* iron orthosilicate spinel, under biaxial strain of -3% in the (001) plane: PBE cell volume per atom 9.7 A^3/atom; vs experimental value: unstrained Fe2SiO4 (Fd-3m): volume = 9.98 Å³/atom (296 K, diffraction)
* In4NSb3 (space group Amm2, #38): LDA DOS within ~0.2 eV of EF 0.295 states/eV per atom